{"compound": "CoSn2", "space_group": "Fm-3m", "system": "+0.5% biaxial strain in the (001) plane", "method": "r²SCAN+rVV10+SOC", "volume [Å^3/atom]": 19, "observed": "unstrained CoSn2 (I4/mcm): volume 18.42 Å³/atom (diffraction)"}
{"compound": "rhombohedral ZnSb2S", "space_group": "R3m, no. 160", "method": "DFT (LDA)", "volume [Å^3/atom]": 26}
{"compound": "tetragonal GdCuMnGe2", "space_group": "I-4m2, no. 119", "system": "-3.6% biaxial strain in the (100) plane", "method": "DFT (PBEsol)", "volume [Å^3/atom]": 16}
{"compound": "rhombohedral Ga2GeS", "space_group": "R-3m, no. 166", "method": "r²SCAN+SOC", "volume [Å^3/atom]": 18}
{"compound": "tetragonal CuZrP2", "space_group": "P4/nmm, no. 129", "method": "MS2", "volume [Å^3/atom]": 15}
{"compound": "monoclinic Hf3TaS6TeSe", "space_group": "Cm, no. 8", "method": "HSE06+D3(BJ)", "volume [Å^3/atom]": 22}
{"compound": "PdPtAgGa", "space_group": "I4/mmm", "method": "DFT (PBEsol)", "volume [Å^3/atom]": 15}
{"compound": "tetragonal La3ZnIn2", "space_group": "P4/mmm, no. 123", "system": "+1.5% biaxial strain in the (001) plane", "method": "DFT (r2SCAN)", "volume [Å^3/atom]": 30}
{"compound": "orthorhombic Ca2FeO3", "space_group": "Immm, no. 71", "method": "r²SCAN-L", "volume [Å^3/atom]": 12}
{"compound": "cubic LiHfRhSn", "space_group": "F-43m, no. 216", "method": "DFT (PBEsol)", "volume [Å^3/atom]": 16}
{"compound": "RhPt4Au4", "space_group": "I4/mmm", "method": "PET-OMat-S (machine-learned potential)", "volume [Å^3/atom]": 16}
{"compound": "Cu4SiGeTe6", "space_group": "Cm", "method": "DFT (r2SCAN)", "volume [Å^3/atom]": 26}
{"compound": "Nb3CrRu4", "space_group": "Im-3m", "method": "DFT (PBEsol)", "volume [Å^3/atom]": 15}
{"compound": "tetragonal Cs3Ag2Cl2Br3", "space_group": "I4/mmm, no. 139", "system": "+2% uniaxial strain along [110]", "method": "DFT (PBEsol)", "volume [Å^3/atom]": 36}
{"compound": "TiPt5P", "space_group": "P4/mmm", "method": "vdW-DF-C09", "volume [Å^3/atom]": 15}
{"compound": "Zr4Si4SeS3", "space_group": "I4mm", "method": "DFT (PBEsol)", "volume [Å^3/atom]": 17}
{"compound": "TiMo", "space_group": "Cmm2", "method": "DFT (r2SCAN)", "volume [Å^3/atom]": 16}
{"compound": "monoclinic MgAl2Se2S2", "space_group": "P2, no. 3", "method": "DFT (PBEsol)", "volume [Å^3/atom]": 23}
{"compound": "orthorhombic Nb8In", "space_group": "Fmmm, no. 69", "method": "hybrid DFT (HSE06)", "volume [Å^3/atom]": 18}
{"compound": "trigonal TaZr2Si3C6", "space_group": "P3m1, no. 156", "method": "DFT (r2SCAN)", "volume [Å^3/atom]": 13}
{"compound": "triclinic WRu", "space_group": "P-1, no. 2", "method": "r²SCAN+SOC", "volume [Å^3/atom]": 15}
{"compound": "trigonal ordered In0.5Al0.5P0.25As0.75", "space_group": "P3m1, no. 156", "system": "+2.4% biaxial strain in the (10-10) plane", "method": "hybrid DFT (HSE06)", "volume [Å^3/atom]": 26}
{"compound": "monoclinic InCl3", "space_group": "C2/m, no. 12", "method": "optB88-vdW", "volume [Å^3/atom]": 26}
{"compound": "trigonal Mo6N", "space_group": "P-31m, no. 162", "method": "optB88-vdW", "volume [Å^3/atom]": 14}
{"compound": "orthorhombic K4Br2IClF4", "space_group": "Amm2, no. 38", "method": "DFT (PBEsol)", "volume [Å^3/atom]": 24}
{"compound": "rhombohedral CuGaW2O6", "space_group": "R3, no. 146", "system": "+0.8% biaxial strain in the (0001) plane", "method": "HISS", "volume [Å^3/atom]": 10}
{"compound": "tetragonal Y3Au2Ga", "space_group": "P4/mmm, no. 123", "method": "PET-OMat-S (machine-learned potential)", "volume [Å^3/atom]": 23}
{"compound": "PtCuPS2", "space_group": "Cmc21", "method": "PET-OMAD-S (machine-learned potential)", "volume [Å^3/atom]": 16}
{"compound": "monoclinic WMo2S2Se4", "space_group": "Cm, no. 8", "method": "rVV10", "volume [Å^3/atom]": 20}
{"compound": "tetragonal CaPtAl", "space_group": "P4/nmm, no. 129", "method": "OFR2", "volume [Å^3/atom]": 21, "observed": "CaPtAl (Pnma): volume 19.82 Å³/atom (293 K, diffraction)"}
{"compound": "cubic CaLaAu2", "space_group": "Fm-3m, no. 225", "method": "optB88-vdW", "volume [Å^3/atom]": 25}
{"compound": "rhombohedral perovskite LaGaO3", "system": "+2.4% uniaxial strain along [1-100]", "method": "DFT (PBEsol)", "volume [Å^3/atom]": 12, "observed": "unstrained LaGaO3 (R-3c): volume 11.91 Å³/atom (diffraction)"}